Calculated properties

[PBE] tetragonal Ba₂CaMoO₆ in #87: density = 5.576 g/cm³, mean distance to the nearest neighbour = 2.147 Å, lattice constant a = 5.955 Å, lattice constant c = 8.510 Å, mean distance from the Mo site to its 6 nearest neighbours = 1.940 Å [experimental value: a = 5.901, c = 8.393 Å (tetragonal tilted double perovskite (a0a0c-), 10 K, TOF neutron powder diffraction)]
[PBEsol] orthorhombic MoPtNiAl₃ in #38, uniaxial [100] strain of +2.4%: density of states within about 0.2 eV of the Fermi level = 0.600 states/eV per atom, energy relative to the unstrained cell = 2.145 meV/atom, uniaxial stress, positive in tension = 2.690 GPa
[PBE] PtSe₂, two-dimensional crystal: lowest optical phonon at the zone centre (negative if imaginary) = 170.0 cm⁻¹
[PET-MAD-S 1.6 (machine-learned potential)] GeSi5N8 in Pm, -3.6% biaxial strain in the (100) plane: volume = 10.2 Å³ per atom
[PBE] cubic NiFe in #221, pressure: 7.5 GPa: density of states within about 0.2 eV of the Fermi level = 1.526 states/eV per atom, spin polarisation near the Fermi level = -81.19 %, largest spin moment on one atom = 2.725 μB [experimental value: Fe0.5Ni0.5 (alloy, Fm-3m) at ambient pressure: ordered moment 2.6 μB (for Fe, neutron diffraction and magnetometry)]
[PBEsol] LaBiFe2O6 in R32: net moment = 0.61 μB per atom
[r2SCAN] KLiNb2O6 in R3m: lattice constant a = 5.759 Å, density = 3.500 g/cm³, mean distance to the nearest neighbour = 1.926 Å, shortest distance from O to its first shell of neighbours = 1.797 Å, longest distance from O to its first shell of neighbours = 1.825 Å
[PBEsol] orthorhombic BaCl₂, (100) biaxial strain, ε = +1.5%: computed band gap = 4.96 eV
[TPSS] tetragonal Cu₂CoSiS₄ in #121, pressure: 5 GPa: density of states within about 0.4 eV of the Fermi level = 0.271 states/eV per atom, largest spin moment on one atom = 1.990 μB
[PET-OMat-S (machine-learned potential)] InSbSeTe₂, two-dimensional crystal: lowest optical phonon at the zone centre (negative if imaginary) = 15.74 cm⁻¹
[r2SCAN] tetragonal Mn₂Sb in #129, uniaxial [001] strain of +1.5%: density of states within about 0.4 eV of the Fermi level = 0.596 states/eV per atom, largest spin moment on one atom = 3.814 μB [experimental value: unstrained Mn2Sb (Cu2Sb type, P4/nmm): ordered moment 2.13 μB (for Mn, site M(I))]
[PBEsol] rhombohedral LiIn in #166: density of states within about 0.2 eV of the Fermi level = 0.448 states/eV per atom
[revPBE] monoclinic NiV₂S₄ in #12: computed band gap = 0.00 eV
[PBE] cubic Fe₃Ge in #221: energy of formation = -0.08 eV per atom
[PBE] tetragonal CoAgAl₂ in #123, pressure: 6 GPa: density of states within about 0.2 eV of the Fermi level = 0.339 states/eV per atom, mean Fermi velocity = 6.361 10⁵ m/s, spin polarisation near the Fermi level = 9.84 %, largest spin moment on one atom = 0.486 μB
[PBE] La2Sb in I4/mmm: volume = 33.6 Å³ per atom [experimental value: volume 32.32 Å³/atom (diffraction)]
[PBEsol] Sr2HfTiO6 in Pmm2 (remark: doubtful): mean electron mass = 0.89 electron masses
[PBE] tetragonal Ba₂CaWO₆ in #87: static permittivity = 29.2
[rev-vdW-DF2] hexagonal SnZnS₂ in #187: energy of formation = -0.52 eV per atom
[PBE] rhombohedral InGa₂AlO₆ in #146 (remark: doubtful: it includes the strain energy of another functional's geometry): energy of formation = -1.95 eV per atom
[PBE+D3(BJ)] rhombohedral HfNCl in #166, (0001) biaxial strain, ε = +2.4%: lattice constant a = 3.660 Å, lattice constant c = 27.18 Å, density = 7.205 g/cm³, mean distance to the nearest neighbour = 2.336 Å, shortest distance from Hf to its first shell of neighbours = 2.126 Å, longest distance from Hf to its first shell of neighbours = 2.154 Å [experimental value: unstrained HfNCl (R-3m): a = 3.577, c = 27.711 Å (single crystal, single-crystal X-ray diffraction)]
[revPBE] ZrTi3O8 in P-4m2: computed smallest direct gap = 2.276 eV
[PBEsol] tetragonal YAgTe₂ in #113, uniaxial [110] strain of +2%: volume = 28.4 Å³ per atom
[PET-OMat-S+D3(BJ) (machine-learned potential)] AlGa4As5 in I-4: elastic Debye temperature = 330.4 K